Simulation summary

Q: What does r2SCAN+SOC give for SrPd2As4 [I4/mmm]?
A: The mean density of states in a window of roughly ±0.4 eV centred on EF is 0.313 states/eV per atom.

Task: estimate the r2SCAN+rVV10 result for RbKMg2BiSb [Imm2].
Answer: calculated energy gap 1.23 eV

Q: What does MACE-MPA-0 (machine-learned potential) give for InGaTe(11-20) surface [P3m1] (10.4 Å thin film)?
A: The surface energy σ is 0.25 J m-2.

Q: What does HSE give for neutral antisite Ti on the Hf sublattice (TiHf) in a sheet of HfTiSnS6 (36-atom cell, μi = μi(pure element)) (remark: doubtful: it includes the strain energy of another functional's geometry)?
A: The ΔEf is 0.97 eV.

In experiments on AgCNS (C2/c), the band gap is 3.4 eV (powder, nanostructure, diffuse reflectance).
Task: estimate the HISS result for orthorhombic AgCNS.
Answer: calculated max. energy gap near EF 3.998 eV and calculated occupied-unoccupied gap 3.998 eV

Task: estimate the r²SCAN result for Zr4Co3RuSi4 [P-1].
Answer: average distance d_avg from Ru to the 6 nearest atoms 2.504 Å

Q: What does MS-B86bl give for Hf2Ru6C [Fm-3m]?
A: The volume is 14.0 Å³ per atom.

Q: What does PBEsol+D3(BJ) give for a neutral Al vacancy (VAl) (site 1 of 2) in ordered Ga0.25Al0.75Sb [Pmm2] (32-atom simulation cell) (remark: doubtful: the moment doesn't fit the electron count, so bands are partly filled on this k-mesh)?
A: The total spin magnetic moment of the cell is 1.792 Bohr magnetons and the maximum site-projected spin moment is 0.125 Bohr magnetons.